DFT results

According to AFQMC on the volume (with the RPA's size correction), zinc gallate spinel has a bulk modulus from auxiliary-field quantum Monte Carlo of 196 GPa, an equilibrium volume V_0 from auxiliary-field QMC of 10.44 Å^3/atom and an AFQMC volume correction of 1.2 %. Experimentally, ZnGa2O4 (Fd-3m) has a bulk modulus of 233 GPa (spinel).

According to r2SCAN, the (10-10) surface of CoRuGa [P63/mmc] has a surface formation energy of 1.74 J m⁻².

At the r2SCAN level, CaNi12B6 [R-3m] shows an average volume per atom of 9.9 Å^3/atom. As measured, it has a volume of 10.22 Å³/atom (diffraction).

According to r²SCAN+U, BaFe2O4 (barium monoferrite) [Cmc21] has a heat of formation of -2.17 eV/atom.

At the r2SCAN level, the Li2MgH4(010) surface [Pbam] shows an ionization energy of 5.95 eV.

According to r2SCAN, NaPd5Si2 [Immm] has a magnetic moment per atom of 0.00 μB/atom.

According to HSE06, BaMg2O3 [Immm] has a calculated minimum direct band gap of 4.93 eV.

According to r²SCAN+U, CuGeO3 [P21/c] has an average volume per atom of 10.2 Å^3/atom. As measured, CuGeO3 (Pmma) has a volume of 11.95 Å³/atom (diffraction).

According to r2SCAN, Sr2ZnGeSi2 [P63/mmc] has an incompressibility of 54 GPa.

According to r²SCAN+U, Mg3FeO4 [I4/mcm] has an incompressibility of 169 GPa. In the lab, Mg0.75Fe0.25O (alloy, Fm-3m) shows a bulk modulus of 160 GPa (300 K, spin-crossover EOS refit).

At the r²SCAN+rVV10 level, RbCaF3 [Pm-3m] shows a heat of formation of -3.76 eV/atom.

According to r²SCAN+U, Mn2O(PO4) [C2/c] has a heat of formation of -2.30 eV/atom.